Computed values

crystal & symmetry & system & functional & remark & volume [Å³/atom] & lab value \\
\hline
CrCo$_{2}$Al & #225 & +2.4% isotropic strain within the (001) plane & PET-OMat-S (machine-learned potential) & - & 12 & - \\
Al$_{8}$C$_{3}$Si$_{3}$ & #12 & - & PBEsol & - & 16 & - \\
NaLaHf2O6 & P4/mmm & at 6 GPa & PBE & - & 13 & - \\
Ga$_{5}$InN$_{6}$ & #156 & - & GFN1-xTB (tight binding) & - & 14 & - \\
RuCoPdNi & #47 & - & PBE & - & 13 & - \\
Na$_{2}$HCl & #127 & - & PET-OMAD-S (machine-learned potential) & - & 18 & - \\
Mg$_{2}$NiCd$_{2}$Zn & #22 & - & r2SCAN & - & 18 & - \\
AgWO$_{3}$ & #221 & - & PBEsol & - & 12 & - \\
LaPt5 & P6/mmm & -1.5% biaxial strain in the (0001) plane & PBEsol & - & 18 & unstrained LaPt5 (P6/mmm): volume = 18.42 Å³/atom (diffraction) \\
Ga$_{3}$AsP$_{2}$ & #156 & - & SevenNet-0 (machine-learned potential) & - & 22 & - \\
Zn$_{2}$SeTe & #3 & +2.4% isotropic strain within the (100) plane & Stillinger-Weber (force field) & doubtful: it relaxed to a cell whose proportions differ from the given one's by over 8% & 25 & - \\
Cu & - & - & LDA & - & 11 & volume = 11.49 Å³/atom (180 K, diffraction) \\
Li3Co2NiO6 & C2/m & -0.8% biaxial strain in the (001) plane & PBEsol & - & 8 & - \\
AgSbCl$_{4}$ & #12 & - & vdW-DF-cx & - & 27 & - \\
TiSiO$_{4}$ & #3 & +3% isotropic strain within the (100) plane & rigid-ion Morse (force field) & - & 16 & - \\
W$_{3}$Mo$_{5}$ & #5 & +1.2% isotropic strain within the (001) plane & PET-OMAD-S (machine-learned potential) & - & 16 & - \\
Ta$_{2}$O$_{5}$ & #59 & -2% isotropic strain within the (100) plane & PET-MAD-S 1.6 (machine-learned potential) & - & 13 & unstrained Ta2O5 (Pmmm): volume = 12.73 Å³/atom (diffraction) \\
MgZn3O4 & P3m1 & +1.2% biaxial strain in the (0001) plane & PET-OMAD-S (machine-learned potential) & - & 12 & - \\
ScCu$_{2}$ & #139 & - & PBEsol & - & 15 & - \\
Ge13Si3 & Cm & - & Tersoff (force field) & - & 22 & - \\
Lu$_{4}$AlNbO$_{10}$ & #9 & +3% isotropic strain within the (001) plane & MACE-MPA-0 (machine-learned potential) & - & 15 & - \\
YScO$_{3}$ & #167 & - & LDA & - & 12 & - \\
Mg$_{2}$TiSiO$_{6}$ & #146 & uniaxial strain ∥ [1-100]: -2% & rigid-ion Morse (force field) & - & 10 & - \\
La$_{3}$ReO$_{8}$ & #63 & - & PBEsol & - & 14 & La3ReO8 (P21/m): volume = 13.90 Å³/atom (diffraction) \\
ZrGe$_{3}$O$_{8}$ & #13 & P2/c chemical order, 50% hetero-pairs & MACE-MPA-0 (machine-learned potential) & - & 12 & - \\
Pt$_{2}$NiCu$_{9}$ & #123 & - & EAM (force field) & - & 12 & - \\
Cu$_{2}$AuAl & #225 & at 5 GPa & PET-OMat-S (machine-learned potential) & - & 14 & - \\
ZrW$_{5}$N$_{6}$ & #162 & uniaxial strain ∥ [1-100]: +1% & PET-OMAD-S (machine-learned potential) & - & 10 & - \\
PrMn2Ge2C & P4/mmm & - & PBE & - & 14 & - \\
TiMo$_{3}$Co$_{8}$ & #115 & - & EAM (force field) & - & 13 & - \\
NbAs & #109 & - & PET-OMAD-S (machine-learned potential) & - & 17 & volume = 17.39 Å³/atom (diffraction) \\
TiVO$_{4}$ & #119 & - & PBE & - & 11 & - \\